Q: What does BEEF-vdW give for Ce3Al (space group P63/mmc)?
A: The volume is 27 Å³/atom.
When it is measured, the volume is 29.27 Å³/atom (diffraction).

Task: estimate the DFT-PBE result for spinel CoCr2O4 (remark: of the electrons alone, at long wavelengths).
Answer: refractive index 3.31 and birefringence 0.000